First-principles data

- monoclinic ordered Mg0.2Zn0.8O (C2/m, #12): HSEsol calculated smallest valence-to-conduction band gap at the same k-point 3.531 eV [experiment: Mg0.2Zn0.8O (alloy, Fm-3m): smallest direct gap = 4.73 eV (film, abstract says band gap)]
- monoclinic Nb2Ta4AsPC4 (Cm, #8): DFT (PBEsol) volume per atom 14 Å3/atom
- cubic InTi3N4 (Pm-3m, #221): DFT (PBEsol) DOS within ~0.4 eV of E_F 0.457 states/eV per atom
- tetragonal MnCaSi (P4/nmm, #129): DFT (PBEsol) total magnetic moment per atom 0.6 μB per atom
- trigonal ordered Sn0.2Si0.8C (P3m1, #156): WC calculated largest eigenvalue gap in the neighborhood of the Fermi level 0.904 eV, calculated HOMO-LUMO gap 0.904 eV
- Al2Ti (Fm-3m), (111) surface, 17.8 Å film: DFT (PBEsol) mean distance to the closest neighbouring atom 2.634 Å, height difference between the highest and lowest nuclei in the film 15.23 Å, separation of the closest pair of atoms 2.542 Å
- tetragonal PdCoFe2(110) (P4/mmm, #123), 3.9 Å thick: SevenNet-0 (machine-learned potential) surface energy per unit area 1.4 J m-2
- monoclinic Ge4AsS2Cl (Pm, #6): PET-MAD-S 1.6 (machine-learned potential) (remark: doubtful: it includes the strain energy of another functional's geometry) ΔH_f -0.2 eV atom⁻¹
- Ta2PdS3Se3, substitutional P on the Se site (PSe) (site 1 of 3) in a sheet, 1 in every 9 substituted: r2SCAN meta-GGA ΔE_sub 1.3 eV
- orthorhombic ordered Zr0.5Ti0.5WN(010) (Amm2, #38), 7.0 Å thick: DFT (PBE) (remark: doubtful: the cell's symmetry or starting geometry may have kept it from a lower structure) vacuum work function 4.4 eV
- rhombohedral YScLaSbO6 (R3, #146): DFT-LDA hole eff. mass (directional harmonic avg.) 4.140 m_0
- monoclinic ordered Sb2Se1.5Te1.5 (C2/m, #12): DFT (PBEsol) unit cell dimension a 19.55 Å, b 4.144 Å, unit cell dimension c 7.185 Å, ρ 6.355 g/cm³, mean distance to the closest neighbouring atom 2.885 Å, lattice angle β of the conventional cell 96.55 degrees
- cubic Ag3AsO4 (P-43n, #218), neutral O self-interstitial (O_i), 32-atom cell, μ_i = μ_i(pure element): DFT (PBEsol) defect formation enthalpy ΔH_f 1.2 eV
- IrCuAl4 (R-3m): DFT (PBE) ΔH_f -0.5 eV atom⁻¹
- tetragonal ordered Pt2Si0.5Ge0.5 (I41/amd, #141): DFT (PBEsol) ρ 15.39 g/cm³, mean distance to the closest neighbouring atom 2.482 Å, unit cell dimension a 5.596 Å, unit cell dimension c 12.14 Å, mean separation ⟨d⟩ between silicon and its 8 closest neighbors 2.477 Å, mean separation ⟨d⟩ between germanium and its 8 closest neighbors 2.511 Å
- tetragonal ordered Al0.5In0.5 (P4/mmm, #123): SCAN DOS within ~0.2 eV of E_F 0.408 states/eV per atom, mean carrier speed at the Fermi energy 15.19 10⁵ m/s
- SrLaI4, (001) film, about 9 Å thick, with S for the outermost I: DFT (PBE) vacuum work function 3.3 eV
- triclinic ordered Al0.75In1.25O3 (P1, #1): DFT (PBEsol) (remark: doubtful) hole eff. mass (directional harmonic avg.) 2.829 m_0
- tetragonal ordered Si0.75Ge0.25 (P-4m2, #115): Tersoff (force field) volume per atom 21 Å3/atom
- orthorhombic GeSc2SeTe3(010) (Imm2, #44), 5.9 Å thick: DFT (PBEsol) calculated electronic band gap 0.4 eV
- cubic PtMnSb(110) (F-43m, #216), 4.4 Å thick: DFT (PBE) mean distance to the closest neighbouring atom 2.568 Å, height difference between the highest and lowest nuclei in the film 2.554 Å, separation of the closest pair of atoms 2.512 Å
- rhombohedral LaRbF4(11-20) (R-3m, #166), 6.2 Å thick: PBEsol+D3(BJ) electron affinity (EA) 0.7 eV
- gamma-Ge3N4 (Fd-3m): PBE0@PBE calculated largest eigenvalue gap in the neighborhood of the Fermi level 4.052 eV, calculated HOMO-LUMO gap 4.052 eV
- orthorhombic NiRuGe2(100) (Pmn21, #31), 9.4 Å thick: DFT (PBE) surface energy per unit area 1.6 J m-2